Calculated properties

According to r2SCAN and HSE06, copper(II) oxysulfate (Cu2O(SO4)) (No. 12) has a static k value of 9.0.
At the r2SCAN and r2SCAN+rVV10 level, Ca2CdAs2 (Cmc21) shows a static k value of 16.9.
At the r2SCAN+U and HSE06 level, Sr3Co2O5Cl2 (No. 44) shows a static k value of 19.9.
At the r2SCAN and r2SCAN+rVV10 level, SrIn2Se4 (No. 66) shows a static k value of 10.8.
According to r2SCAN and r2SCAN+rVV10, SrYAgSe3 (No. 63) has a static k value of 16.1.
At the r2SCAN+U and HSE06 level, CaCrF5 (No. 14) shows a static k value of 5.8.
Experimentally, GdOCl (P4/nmm) has a static permittivity of 15.3 (nanostructure, along c, gate-dielectric value). According to r2SCAN and HSE06, GdOCl (P4/nmm) has a static k value of 15.5.
According to r²SCAN, silver rhodanide (AgSCN) (No. 15) has a static k value of 10.8.
At the r²SCAN level, Cu3VTe3S (No. 160) shows a static k value of 10.1.
At the r²SCAN level, Ti2Ru3Sb2 (No. 160) shows a static k value of 48.1.
According to r²SCAN, CsHf2(AsO4)3 (No. 167) has a static k value of 9.6.
According to r2SCAN and HSE06, Li3SrMnN3 (R-3) has a static k value of 13.0.
At the r2SCAN and r2SCAN+rVV10 level, hafnium trisulphide (HfS3) (No. 63) shows a static k value of 9.7.
At the r²SCAN level, holmium oxysulfate (Ho2O2(SO4)) (No. 15) shows a static k value of 13.0.
According to r²SCAN, CuAu-ordered GaAlAs2 has a static k value of 11.7.
At the r²SCAN level, Ca3Ga2N4 (No. 15) shows a static k value of 18.6.